formula  symmetry  theory  result  measured
tantalum nitride  I4₁md  HSE06  high-frequency relative permittivity 17.8; index of refraction (n) 4.21; birefringence 0.157; reflectance R (hν < E_g) 0.380; α_el 4.36 Å³ per formula unit  TaN (phase not stated): refractive index = 3.538 (film, at 488 nm)
MnSnGeO₆  P4₂nm  r²SCAN+U and HSE06  high-frequency relative permittivity 5.26; phonon contribution to the static permittivity 10.3; index of refraction (n) 2.29; birefringence 0.159; reflectance R (hν < E_g) 0.154; α_el 12.9 Å³ per formula unit  -
MgAl₂Te₄  I4̄  r²SCAN and r²SCAN+rVV10  high-frequency relative permittivity 6.35; phonon contribution to the static permittivity 2.19; index of refraction (n) 2.52; birefringence 0.040; reflectance R (hν < E_g) 0.186; α_el 34.5 Å³ per formula unit  -
potassium indium tungstate  P3̄m1  r²SCAN  high-frequency relative permittivity 2.82; phonon contribution to the static permittivity 3.35; index of refraction (n) 1.68; birefringence 0.035; reflectance R (hν < E_g) 0.064; α_el 19.3 Å³ per formula unit  -
Mn₂VO₆  P4₂/mnm  HSE06  high-frequency relative permittivity 8.78; index of refraction (n) 2.96; birefringence 0.124; reflectance R (hν < E_g) 0.245; α_el 14.7 Å³ per formula unit  -
K₅Te₃  I4/m  r²SCAN and r²SCAN+rVV10  high-frequency relative permittivity 4.27; phonon contribution to the static permittivity 3.89; index of refraction (n) 2.07; birefringence 0.308; reflectance R (hν < E_g) 0.121; α_el 36.9 Å³ per formula unit  -
SrCrIrO6  P312  r²SCAN+U and HSE06  high-frequency relative permittivity 6.26; phonon contribution to the static permittivity 6.78; index of refraction (n) 2.50; birefringence 0.869; reflectance R (hν < E_g) 0.184; α_el 18.4 Å³ per formula unit  -
BiAlBr₆  P1̄  r²SCAN and r²SCAN+rVV10  high-frequency relative permittivity 3.86; phonon contribution to the static permittivity 4.58; index of refraction (n) 1.97; birefringence 0.141; reflectance R (hν < E_g) 0.106; α_el 30.3 Å³ per formula unit  -
BaMgCo₂F₈  P1̄  r²SCAN+U and HSE06  high-frequency relative permittivity 2.19; phonon contribution to the static permittivity 4.80; index of refraction (n) 1.48; birefringence 0.061; reflectance R (hν < E_g) 0.037; α_el 11.5 Å³ per formula unit  -
CsSmCdSe₃  Cmcm  r²SCAN and r²SCAN+rVV10  high-frequency relative permittivity 5.16; phonon contribution to the static permittivity 6.29; index of refraction (n) 2.27; birefringence 0.327; reflectance R (hν < E_g) 0.151; α_el 26.5 Å³ per formula unit  -
Bi2In4S9  P-3c1  r²SCAN  high-frequency relative permittivity 9.14; phonon contribution to the static permittivity 17.2; index of refraction (n) 3.02; birefringence 0.050; reflectance R (hν < E_g) 0.253; α_el 62.9 Å³ per formula unit  -
neodymium heptatantalate  P6̄c2  HSE06  high-frequency relative permittivity 4.69; index of refraction (n) 2.17; birefringence 0.062; reflectance R (hν < E_g) 0.136; α_el 44.3 Å³ per formula unit  -
CuIn3Se5  P1  r²SCAN and r²SCAN+rVV10  high-frequency relative permittivity 8.56; phonon contribution to the static permittivity 3.29; index of refraction (n) 2.92; birefringence 0.049; reflectance R (hν < E_g) 0.241; α_el 41.0 Å³ per formula unit  -
Ga4B6O15  R3  HSE06  high-frequency relative permittivity 2.71; index of refraction (n) 1.64; birefringence 0.062; reflectance R (hν < E_g) 0.059; α_el 23.1 Å³ per formula unit  -
hexagonal praseodymium hydroxide  -  r²SCAN  high-frequency relative permittivity 3.15; index of refraction (n) 1.77; birefringence 0.060; reflectance R (hν < E_g) 0.078; α_el 6.86 Å³ per formula unit; max. polar LO freq. 3805 1/cm  -
Ba₄Sn₃O₁₀  Cmce  r²SCAN  high-frequency relative permittivity 3.77; phonon contribution to the static permittivity 21.0; index of refraction (n) 1.94; birefringence 0.057; reflectance R (hν < E_g) 0.103; α_el 31.9 Å³ per formula unit  -
cubic perovskite cesium cadmium bromide  Pm3̄m  HSE06  high-frequency relative permittivity 3.65; index of refraction (n) 1.91; birefringence 0.000; reflectance R (hν < E_g) 0.098; α_el 18.6 Å³ per formula unit  CsCdBr3 (hexagonal, P63/mmc): refractive index = 1.76 (at 1000 nm)
Pb2CoWO6  C2/m  r²SCAN+U and HSE06  high-frequency relative permittivity 6.00; index of refraction (n) 2.45; birefringence 0.066; reflectance R (hν < E_g) 0.177; α_el 19.1 Å³ per formula unit; max. polar LO freq. 694 1/cm  -
Ga₂AsS₄  P4/nnc  HSE06  high-frequency relative permittivity 6.82; index of refraction (n) 2.61; birefringence 0.229; reflectance R (hν < E_g) 0.199; α_el 24.9 Å³ per formula unit  -
α-Sr₂VO₄  I4/mmm  HSE06  high-frequency relative permittivity 4.36; index of refraction (n) 2.09; birefringence 0.006; reflectance R (hν < E_g) 0.124; α_el 11.8 Å³ per formula unit  electronic permittivity = 5.83 (polycrystal, 280 K, Lorentz fit to infrared reflectivity)
GaAl₄Sb₅  Imm2  r²SCAN and r²SCAN+rVV10  high-frequency relative permittivity 10.9; phonon contribution to the static permittivity 1.29; index of refraction (n) 3.31; birefringence 0.012; reflectance R (hν < E_g) 0.287; α_el 53.3 Å³ per formula unit  -
cesium diuranate  C2/m  HSE06  high-frequency relative permittivity 3.35; index of refraction (n) 1.83; birefringence 0.139; reflectance R (hν < E_g) 0.086; α_el 23.0 Å³ per formula unit  -
BaMgZn2F8  P-1  HSE06  high-frequency relative permittivity 2.13; index of refraction (n) 1.46; birefringence 0.054; reflectance R (hν < E_g) 0.035; α_el 11.0 Å³ per formula unit  -
CoVAsO₆  P3̄1c  HSE06  high-frequency relative permittivity 5.69; index of refraction (n) 2.39; birefringence 0.390; reflectance R (hν < E_g) 0.168; α_el 13.1 Å³ per formula unit  -